Calculated properties

Co3Cu5 (Im-3m, #229)
functional: MACE-MPA-0 (machine-learned potential)
elastic constant C11: 139.4 GPa
elastic constant C12: 158.1 GPa
elastic constant C44: 127.9 GPa

wurtzite cadmium(II) sulfide (P6_3mc, #186)
functional: DFT-LDA
remark: without LO-TO splitting
top optical phonon: 302 cm⁻¹
experiment: CdS (F-43m): highest zone-centre phonon 246 cm⁻¹ (film, 4.1 nm, 100 K, in situ resonant Raman)

YInGa2N4 (Cm)
functional: r²SCAN
calculated band gap: 0.99 eV

GST-124, 2D form, ε_xx = +4%, other strain components zero, x ∥ shortest lattice vector
functional: GGA-PBE
energy relative to the unstrained cell: 8.592 meV/atom
uniaxial stress, positive in tension: 3.126 N/m

FeMnBa2O6 (P4/mmm, #123)
functional: GGA-PBEsol
net moment: 0.67 μB per atom

B-type lutetium(III) oxide
functional: SevenNet-l3i5 (machine-learned potential)
energy relative to the Ia-3 structure: 57.18 meV/atom

GaInCu2O4 (P-6m2, #187), -0.75% strain applied along the [0001] axis
functional: BLYP+D3(BJ)
volume: 12.8 Å³ per atom

La2Ti2O7 (Cmc21)
functional: r²SCAN
remark: doubtful
hole mass (harmonic mean over directions): 3.889 m_e